{"compound": "HfSi2", "space_group": "P6422", "method": "r2SCAN", "ΔE_f [eV atom⁻¹]": -0.46}
{"compound": "TaCo2B3", "space_group": "Pnma", "method": "r2SCAN", "ΔE_f [eV atom⁻¹]": -0.50}
{"compound": "delafossite CuFeO2", "space_group": "R-3m", "method": "r2SCAN", "ΔE_f [eV atom⁻¹]": -1.22, "lab value": "formation enthalpy -512.9 kJ/mol, or -1.329 eV/atom (298 K, Kubaschewski's thermochemical tables)"}
{"compound": "HgPbS", "space_group": "P2_1/m, no. 11", "method": "r2SCAN+rVV10", "ΔE_f [eV atom⁻¹]": -0.30}
{"compound": "Nb2ZrZnO8", "space_group": "C2/c, no. 15", "method": "HSEsol", "ΔE_f [eV atom⁻¹]": -2.85}
{"compound": "KC3O4N3", "space_group": "P2_1/m, no. 11", "method": "r2SCAN", "ΔE_f [eV atom⁻¹]": -0.50}
{"compound": "Ca5Ta4O15", "space_group": "P-3c1", "method": "r2SCAN", "ΔE_f [eV atom⁻¹]": -3.33}
{"compound": "NaBiGeTe3", "space_group": "P3m1", "method": "r2SCAN+rVV10", "ΔE_f [eV atom⁻¹]": -0.42}
{"compound": "CdHg2MgTe4", "space_group": "I-42m, no. 121", "method": "r2SCAN+rVV10", "ΔE_f [eV atom⁻¹]": -0.46}
{"compound": "PtV2C", "space_group": "P6_3/mmc, no. 194", "method": "r2SCAN", "ΔE_f [eV atom⁻¹]": -0.64}
{"compound": "CoFe14Tc", "space_group": "Cmmm, no. 65", "method": "r2SCAN", "ΔE_f [eV atom⁻¹]": 0.01}
{"compound": "Sc4As3Te", "space_group": "Cmmm", "method": "PBEsol", "ΔE_f [eV atom⁻¹]": -1.39}
{"compound": "CdAg2SiTe2S2", "space_group": "C2, no. 5", "method": "r2SCAN+rVV10", "ΔE_f [eV atom⁻¹]": -0.35}
{"compound": "ThAsS", "space_group": "P4/nmm", "method": "r2SCAN", "ΔE_f [eV atom⁻¹]": -1.76}
{"compound": "HgPdEr4", "space_group": "F-43m, no. 216", "method": "r2SCAN+rVV10", "ΔE_f [eV atom⁻¹]": -0.59}
{"compound": "FeGaGe", "space_group": "Fmmm", "method": "r2SCAN", "ΔE_f [eV atom⁻¹]": 0.03}
{"compound": "TmNi3As2", "space_group": "C2/m", "method": "r2SCAN+rVV10", "ΔE_f [eV atom⁻¹]": -0.78}
{"compound": "In(OH)3", "space_group": "R-3", "method": "r2SCAN", "ΔE_f [eV atom⁻¹]": -1.37, "lab value": "In(OH)3 (Im-3): formation enthalpy -895 kJ/mol (298 K)"}
{"compound": "Zr7BiSr8O24", "space_group": "P-1, no. 2", "method": "r2SCAN0", "ΔE_f [eV atom⁻¹]": -3.40}
{"compound": "Al4Ga2O9", "space_group": "C2/m, no. 12", "method": "PBEsol", "ΔE_f [eV atom⁻¹]": -2.69}
{"compound": "HgPb4", "space_group": "R-3m", "method": "r2SCAN+rVV10", "ΔE_f [eV atom⁻¹]": 0.01}
{"compound": "Zn15Cd2La2", "space_group": "R-3m, no. 166", "method": "r2SCAN", "ΔE_f [eV atom⁻¹]": -0.28}
{"compound": "PdZn4", "space_group": "I4/m", "method": "r2SCAN", "ΔE_f [eV atom⁻¹]": -0.30}
{"compound": "pyroxene LiGe2VO6", "method": "r2SCAN+U", "ΔE_f [eV atom⁻¹]": -2.16}